Simulation summary

Formula & Symmetry & System & Method & Remark & Calculated VBM–CBM gap [eV] & experiment \\
\hline
FeS & P4/nmm & +1% uniaxial strain along [100] & HSE06+D3(BJ) & - & 0.0 & FeS (P-62c): band gap 0.1 eV (p-type) \\
Li3YAs2 & P-3m1 & - & LC-ωPBE & - & 4.7 & - \\
ZnAg & I41/amd & - & HSE12s & - & 0.0 & ZnAg (phase not stated): band gap 0 eV (metallic, no gap) \\
Hf3N4 & C2/m & - & HSE06 & - & 1.9 & Hf3N4 (cubic (c-Hf3N4), I-43d): band gap 1.8 eV \\
AgAlSSe & Pm & - & r²SCAN+D3(BJ) & - & 0.7 & - \\
Cd3Hg3Se5Te & P3m1 & - & r²SCAN+D4+SOC & - & 0.0 & - \\
Ca2MnO3 & P-3m1 & - & HSE06 & - & 3.6 & - \\
delafossite CuAlO2 & R-3m & +1.5% biaxial strain in the (10-10) plane & r²SCAN & - & 2.0 & - \\
CsHF & C2/m & +0.75% uniaxial strain along [100] & r²SCAN & - & 6.2 & - \\
In2Te3 & I41md & - & MS-B86bl & - & 1.5 & In2Te3 (sphalerite, high-temperature, F-43m): band gap 1.0 eV (298 K, approximate) \\
TiPt5P & P4/mmm & on the lattice of ScPt5P & HSE06 & - & 0.0 & - \\
Mg4LaSi3 & P4/mmm & on the lattice of Mg4LaGa3 & HISS & - & 0.0 & - \\
Sc2S3 & R-3c & - & RS-DDH & - & 2.6 & Sc2S3 (Fddd): optical gap 2.53 eV (at an unstated temperature, by diffuse reflectance, on a powder) \\
CaFe2Al3 & P4/mmm & +1.12% shear strain between [110] and [001] & r²SCAN & - & 0.0 & - \\
TiTa & P4/mmm & - & HSE06 & - & 0.0 & - \\
rutile-type ZrO2 & P42/mnm & +3% biaxial strain in the (001) plane, other dimensions held & PBEsol & - & 3.4 & unstrained ZrO2 (phase not stated): band gap 5.8 eV (indirect) \\
ZnCu2SnTe3Se & Cm & - & HSE06 & doubtful & 0.6 & - \\
pyrochlore Lu2V2O7 & - & at 12 GPa & AM05 & - & 0.0 & - \\
In5AlP6 & Pmm2 & on the lattice of In5AlAs6 & r²SCAN0 & - & 1.9 & - \\
MoRu4Al3 & P4/mmm & - & HISS & - & 0.0 & - \\
Cu2NiZrO4 & P2/m & - & vdW-DF-cx & - & 0.5 & - \\
Mg2CdZn2Se5 & R3m & +1.5% biaxial strain in the (0001) plane & DD-r²SCANH & - & 2.7 & - \\
RhBr3 & C2/m & - & PBE0 & - & 3.2 & - \\
TaTiMo2P4 & Amm2 & - & PBEsol & - & 0.0 & - \\